r²SCAN gives SnMg$_{4}$SiO$_{8}$ (space group F$\bar{4}$3m, cubic) (remark: doubtful: it includes the strain energy of another functional's geometry) a formation enthalpy of -2.76 eV atom⁻¹.

PBEsol gives TaSbO$_{5}$ (space group P1, triclinic) (P1 order with 67% unlike pairs) a formation enthalpy of -2.07 eV atom⁻¹.

revPBE gives LiBiPb2O6 (space group P4/mmm) (remark: doubtful: it includes the strain energy of another functional's geometry) a formation enthalpy of -0.69 eV atom⁻¹.

PBEsol predicts that Pd$_{2}$Si (palladium silicide) (space group Pnnm, orthorhombic) has a formation enthalpy of -0.48 eV atom⁻¹. As measured, Pd2Si (P-62m) has a formation enthalpy of -240 kJ/mol (298 K).

LDA gives SrLa (space group Cmmm) a formation enthalpy of 0.19 eV atom⁻¹.

PBE gives In2Ga2N3F3 (space group R3) (remark: doubtful: it includes the strain energy of another functional's geometry) a formation enthalpy of -1.10 eV atom⁻¹.

MACE-MPA-0 (machine-learned potential) predicts that LiIrZn2 (space group Fm-3m) has a formation enthalpy of -0.33 eV atom⁻¹.

PBE gives intermetallic Hg$_{5}$Sn (space group R32, rhombohedral) a formation enthalpy of 0.05 eV atom⁻¹.

r²SCAN predicts that W$_{2}$S$_{3}$Se (space group P$\bar{6}$m2, hexagonal) (P-6m2 order with 20% unlike pairs) (remark: doubtful: it includes the strain energy of another functional's geometry) has a formation enthalpy of -0.82 eV atom⁻¹.

rSCAN predicts that Pb2Si2CGe3 (space group Amm2) (remark: doubtful: it includes the strain energy of another functional's geometry) has a formation enthalpy of 0.34 eV atom⁻¹.

optB88-vdW predicts that TiMoN$_{2}$ (titanium molybdenum nitride) (space group P$\bar{6}$m2, hexagonal) has a formation enthalpy of -1.23 eV atom⁻¹.

PBEsol predicts that Zr$_{3}$Nb$_{2}$O$_{10}$ (zirconium niobium oxide) (space group C2/m, monoclinic) has a formation enthalpy of -3.08 eV atom⁻¹.

SevenNet-l3i5 (machine-learned potential) gives FePtNi6 (space group P4/mmm) a formation enthalpy of -0.09 eV atom⁻¹.

MACE-MPA-0 (machine-learned potential) predicts that Pb$_{2}$ZrSnO$_{6}$ (lead zirconium tin oxide) (space group Amm2, orthorhombic) has a formation enthalpy of -2.06 eV atom⁻¹.

SevenNet-l3i5+D3(BJ) (machine-learned potential) gives InAlN$_{2}$ (indium aluminum nitride) (space group P3m1, trigonal) a formation enthalpy of -0.65 eV atom⁻¹.

PBE+D3(BJ) gives ScSbSeTe$_{2}$ (space group R3m, rhombohedral) a formation enthalpy of -0.78 eV atom⁻¹.

PBEsol gives TaNbO4 (space group P21/c) a formation enthalpy of -2.67 eV atom⁻¹.

vdW-DF-cx gives NbSi$_{3}$C$_{2}$Ge$_{2}$ (space group P3m1, trigonal) a formation enthalpy of 0.15 eV atom⁻¹.

PET-OMat-S (machine-learned potential) gives GdMn2Ge2 (space group I4/mmm) a formation enthalpy of -0.50 eV atom⁻¹.

revTPSS predicts that inverse perovskite Ba3PbO (space group Pm-3m) has a formation enthalpy of -1.45 eV atom⁻¹.

PET-OMat-S (machine-learned potential) gives OsBC (space group P6$_{3}$mc, hexagonal) a formation enthalpy of 0.51 eV atom⁻¹.

r²SCAN gives a sheet of Sc6SSe4Te4 a formation enthalpy of -1.68 eV atom⁻¹.

PBE gives InGaP2 (space group P4/mmm) a formation enthalpy of 0.19 eV atom⁻¹.

PET-MAD-S 1.6 (machine-learned potential) gives PbSnSeTe (space group Pm, monoclinic) a formation enthalpy of -0.47 eV atom⁻¹.

PBEsol gives MgPbSSe (space group P4/mmm, tetragonal) a formation enthalpy of -0.82 eV atom⁻¹.

PBE predicts that GaB5P6 (space group P31m) has a formation enthalpy of -0.31 eV atom⁻¹.

PBE predicts that InGa$_{2}$AlSe$_{6}$ (indium gallium aluminum selenide) (space group Cm, monoclinic) has a formation enthalpy of -0.56 eV atom⁻¹.

PW91 predicts that Sn$_{3}$Si$_{5}$ (tin silicide) (space group C2/c, monoclinic) (remark: doubtful: it includes the strain energy of another functional's geometry) has a formation enthalpy of 0.11 eV atom⁻¹.

PBE+D3(BJ) gives Al4TeSeS2 (space group #160) a formation enthalpy of -0.64 eV atom⁻¹.

r²SCAN+rVV10 gives intermetallic RuRh$_{2}$Co$_{2}$ (space group I4/mmm, tetragonal) (remark: doubtful: it includes the strain energy of another functional's geometry) a formation enthalpy of 0.05 eV atom⁻¹.

PBEsol gives BaPbHf2O6 (space group Pmm2) a formation enthalpy of -3.05 eV atom⁻¹.

PBEsol gives FeAsO$_{4}$ (ferric arsenate) (space group Cmcm, orthorhombic) a formation enthalpy of -1.20 eV atom⁻¹. In experiments on FeAsO4 (P21/c), the formation enthalpy is -899 kJ/mol (298.15 K, calorimetry).